Crystal  Symmetry  System  Theory  Remark  Result  experimental value
Ag2Ba2SeTeF2  P4mm, tetragonal  biaxially strained by +3% in the (100) plane  PET-MAD-S 1.6 (machine-learned potential)  without LO-TO splitting  highest zone-center phonon 246 cm-1  -
Rb2NaInF6  I4/m  +2.4% biaxial strain in the (110) plane  DFT-r2SCAN  doubtful  lowest optical phonon at the zone centre (negative if imaginary) 25.70 cm⁻¹; mean electronic relative permittivity 2.063; long-wavelength refractive index (mean over directions) 1.437  -
C2HgN2  I-42d  at 1.5 GPa  PET-OMAD-S+D3(BJ) (machine-learned potential)  without LO-TO splitting  highest zone-center phonon 2238 cm-1  C2HgN2 (I-42d) at ambient pressure: highest zone-centre phonon = 2194 cm⁻¹ (infrared spectroscopy)
potassium bromide KBr2  C2/m, monoclinic  biaxially strained by +3% in the (100) plane  DFT-HSE06  -  calculated smallest direct gap 3.398 eV; energy relative to the unstrained cell 2.369 meV/atom; mean in-plane stress, positive in tension 0.361 GPa  -
CrFe2Ni  P4/mmm  at 2.5 GPa  DFT-PBEsol  doubtful  lowest optical phonon at the zone centre (negative if imaginary) 185.2 cm⁻¹  -
intermetallic ZrAgGa  Amm2, orthorhombic  -  HSE03  -  calculated band gap 0.00 eV  -
potassium scandium titanium oxide KScTi2O6  Imm2, orthorhombic  at the lattice parameters of KScHf2O6  DFT-HSE06  -  mean distance to the nearest neighbour 1.973 Å; mean distance from the Ti site to its 6 nearest neighbours 2.090 Å  -
intermetallic Hf2Mn3Ga  R-3m, rhombohedral  biaxially strained by -0.5% in the (0001) plane  PBEsol+DMFT  -  largest lasting moment of a d shell in the paramagnet 0.690 μB; largest instantaneous moment of a d shell 2.134 μB; mass enhancement of the quasiparticles 1.645  -
NaAuZn2Sn  I4mm  -  HISS  without LO-TO splitting  highest zone-center phonon 178 cm-1  -
VNbCN  I41md  -  DFT-PBEsol  -  elastic constant C33 554.1 GPa; elastic constant C44 140.5 GPa; Poisson's ratio (Hill average) 0.258; longitudinal speed of sound in a polycrystal 8.732 km/s; transverse speed of sound in a polycrystal 4.985 km/s; elastic Debye temperature 770.5 K  -
hafnium gallium antimonide Hf2GaSb3  P-4m2, tetragonal  -  DFT-r2SCAN  without LO-TO splitting  highest zone-center phonon 194 cm-1  -
Mg3BN3  P4/mmm  at 5 GPa  PET-OMAD-S (machine-learned potential)  -  bulk modulus 133 GPa  -
lanthanum orthoantimonate  C2/c, monoclinic  -  MACE-MPA-0+D3(BJ) (machine-learned potential)  -  bulk modulus 132 GPa  -
palladium selenite  P2_1/m, monoclinic  -2.4% biaxial (001) strain at constant perpendicular cell length  DFT (LDA)  -  energy relative to the unstrained cell 5.198 meV/atom; mean in-plane stress, positive in tension -2.197 GPa  -
TaNbN2  P-62m  -  WC  -  calculated band gap 0.00 eV  -
strontium calcium arsenide SrCa2As2  P-3m1, trigonal  biaxially strained by +2.4% in the (0001) plane  DFT-r2SCAN  -  volume 31.2 Å³/atom  -